First-principles data

Crystal & Space group & System & Method & Remark & Result & experiment \\
\hline
tetragonal Br5ClRb2Ti & I4mm & - & hybrid DFT (HSE06) & - & formation enthalpy -1.7 eV atom⁻¹ & - \\
orthorhombic CoGeMo & Pnma & - & DFT-PBEsol & - & electronic density of states near the Fermi level (within about 0.4 eV) 0.918 states/eV per atom & - \\
monoclinic NpSi2 & C2/c & +4.5% biaxial strain in the (001) plane & DFT-PBEsol & - & net magnetic moment μ 0.0 μ_B/atom & - \\
rhombohedral As5Ga3In3P & R3 & - & vdW-DF2 & - & formation enthalpy -0.2 eV atom⁻¹ & - \\
monoclinic Ag5As2CuS8 & C2 & at 2 GPa & DFT (r2SCAN) & - & theoretical electronic band gap 0.7 eV & - \\
monoclinic GeMg2O4 & C2/m & - & DFT-PBEsol & - & bulk modulus B_0 148 GPa & GeMg2O4 (Pnma): bulk modulus = 120 GPa (Brillouin spectroscopy) \\
NaFeP & P4/nmm & - & MACE-MPA-0 (machine-learned potential) & - & G_Hill 40.59 GPa; Young's modulus (Voigt–Reuss–Hill average) 92.56 GPa; elastic constant C11 140.9 GPa; elastic constant C12 33.76 GPa; elastic constant C13 19.41 GPa; elastic constant C33 38.13 GPa & - \\
monoclinic ScTe4Tl2Y & P2/m & - & hybrid DFT (HSE06) & - & Debye temperature from elastic constants 182.8 K & - \\
rhombohedral BiF6Ti & R-3 & +1.5% uniaxial strain along [0001], other dimensions held & DFT (r2SCAN) & - & electronic density of states near the Fermi level (within about 0.2 eV) 0.656 states/eV per atom; spin polarization near the Fermi level 100 %; max. atomic spin moment m_s 0.899 μB; strain energy 0.122 meV/atom; uniaxial stress (+ tensile, − compressive) 0.846 GPa & - \\
tetragonal Co2CrS4 & I-42m & - & PBEsol+DMFT & - & long-time d-shell moment in the paramagnet (maximum over sites) 0.907 μB; largest instantaneous d-electron local moment 1.928 μB; mass enhancement factor 2.103 & - \\
hexagonal S2SnZn & P63mc & - & hybrid DFT (HSE06) & - & electron effective mass m* 0.47 m₀ & - \\
trigonal C2Ga2VZr3 & P-3m1 & - & DFT-PBEsol & - & formation enthalpy -0.7 eV atom⁻¹ & - \\
IrAgCuAl5 & P3m1 & - & hybrid DFT (HSE06) & - & theoretical electronic band gap 0.0 eV & - \\
tetragonal LiRbTe2Zn & I-4m2 & - & EV93 & - & direction-averaged optical dielectric constant 5.608; n_∞ (orientational average) 2.368 & - \\
orthorhombic Co20Cu2FeMn & Amm2 & - & DFT-PBEsol & doubtful & electronic density of states near the Fermi level (within about 0.4 eV) 1.044 states/eV per atom; spin polarization near the Fermi level -34.97 %; max. atomic spin moment m_s 2.346 μB & - \\
rhombohedral Co4FeNi2 & R3m & - & SevenNet-0 (machine-learned potential) & - & formation enthalpy 0.0 eV atom⁻¹ & - \\